Task: estimate the r2SCAN+rVV10 result for Ag5Ti3 in P4/mmm.
Answer: average DOS within approximately ±0.2 eV of the Fermi level 0.539 states/eV per atom, spin polarization P close to the Fermi level 5.86 % and largest atomic spin magnetic moment 0.816 μB

Q: What does DFT (PBE) give for TiRh in P4/mmm (-3% biaxial strain in the (110) plane, other dimensions held)?
A: The ⟨dNN⟩ is 2.620 angstrom, the smallest first-neighbour distance of titanium is 2.620 angstrom and the d_max from Ti to its first coordination shell is 2.916 angstrom.

Q: What does DFT (PBEsol) give for Be2Ge in Fm-3m (+1.5% biaxial strain in the (110) plane)?
A: The average DOS within approximately ±0.2 eV of the Fermi level is 0.095 states/eV per atom, the total energy per atom referenced to zero strain is 3.660 meV per atom and the average in-plane stress (σxx + σyy)/2 (tensile > 0) is 3.147 GPa.

Task: estimate the rev-vdW-DF2 result for Ge8SSe7 in Cm (+2.4% biaxial strain in the (001) plane, other dimensions held).
Answer: ⟨dNN⟩ 2.555 angstrom, smallest first-neighbour distance of sulfur 2.446 angstrom and d_max from S to its first coordination shell 2.505 angstrom

Task: estimate the DFT (PBE) result for Pd5Hg in P3m1 (-0.5% biaxial strain in the (11-20) plane).
Answer: total energy per atom referenced to zero strain 0.310 meV per atom and average in-plane stress (σxx + σyy)/2 (tensile > 0) -0.702 GPa

Task: estimate the GW (G0W0@PBE) result for PtRbCsCl6 in F-43m (at 8 GPa).
Answer: calculated minimum direct energy gap 3.217 eV

Q: What does DFT (PBEsol) give for Co8RuPd in P2/m (-3% biaxial strain in the (010) plane)?
A: The atomic volume is 10.8 Å³ per atom.

Q: What does DFT (PBEsol) give for Zr5HfN6 in P-6m2?
A: The atomic volume is 11.7 Å³ per atom.

Q: What does SevenNet-0 (machine-learned potential) give for KCuVN2 in P-4m2 (-0.5% biaxial strain in the (001) plane)?
A: The total energy per atom referenced to zero strain is 0.341 meV per atom and the average in-plane stress (σxx + σyy)/2 (tensile > 0) is -0.724 GPa.

Q: What does PBE+D3(BJ) give for MoWSSe3 in P3m1 (+1.6% uniaxial strain along [11-20], other dimensions held)?
A: The ⟨dNN⟩ is 2.489 angstrom, the smallest first-neighbour distance of sulfur is 2.412 angstrom and the d_max from S to its first coordination shell is 2.429 angstrom.

Q: What does DFT (PBE) give for rutile VO2 in P42/mnm (on the lattice of GeO2)?
A: The ⟨dNN⟩ is 1.905 angstrom and the mean V-site bond distance (CN = 6) is 1.921 angstrom.

Task: estimate the DFT (PBEsol) result for In2CaSi2 in P4mm (+0.5% uniaxial strain along [001]).
Answer: average DOS within approximately ±0.2 eV of the Fermi level 0.167 states/eV per atom, total energy per atom referenced to zero strain 0.047 meV per atom and uniaxial tensile stress (negative in compression) 0.282 GPa

Q: What does vdW-DF-cx give for HfZr3O8 in P-4m2?
A: The atomic volume is 11.2 Å³ per atom.

Q: What does rSCAN give for VZrN2 in R-3m (on the lattice of ZrTiN2)?
A: The average DOS within approximately ±0.2 eV of the Fermi level is 0.533 states/eV per atom and the average electron speed at the Fermi level is 4.255 10⁵ m/s.

Task: estimate the PBE+D3(BJ) result for ReSSe in R3m.
Answer: average DOS within approximately ±0.2 eV of the Fermi level 0.697 states/eV per atom and average electron speed at the Fermi level 3.499 10⁵ m/s

Q: What does WC give for LiAuS2 in Pnnm?
A: The average electron effective mass is 0.80 m_0.

Q: What does DFT (PBEsol) give for SiGe3O8 in C2?
A: The E_form is -1.95 eV atom⁻¹.

In the lab, unstrained FeN (F-43m) shows a volume of 9.99 Å³/atom (diffraction).
Q: What does DFT (PBE) give for gamma''-FeN (+2.4% biaxial strain in the (001) plane)?
A: The atomic volume is 9.7 Å³ per atom.

Q: What does PET-OMat-S+D3(BJ) (machine-learned potential) give for AlGa4PAs4 in Cm (+2.25% biaxial strain in the (001) plane, other dimensions held)?
A: The total energy per atom referenced to zero strain is 11.31 meV per atom and the average in-plane stress (σxx + σyy)/2 (tensile > 0) is 3.422 GPa.

Task: estimate the DFT (r2SCAN) result for Ga5YN6 in P3m1.
Answer: calculated band gap 1.89 eV

Task: estimate the PET-MAD-S 1.6 (machine-learned potential) result for MgCu2HfTe4 in I-4.
Answer: atomic volume 29.8 Å³ per atom

Q: What does SevenNet-l3i5 (machine-learned potential) give for NiIrGeSi in Pmn21 (remark: without LO-TO splitting)?
A: The highest-frequency Γ mode without LO–TO splitting is 309 1/cm.

When CdP2 (Pna21) is measured, the volume is 23.07 Å³/atom (diffraction).
Task: estimate the DFT (r2SCAN) result for alpha-CdP2.
Answer: atomic volume 23.3 Å³ per atom

Task: estimate the MACE-MPA-0 (machine-learned potential) result for Zn2STe in P3m1 (remark: without LO-TO splitting).
Answer: highest-frequency Γ mode without LO–TO splitting 259 1/cm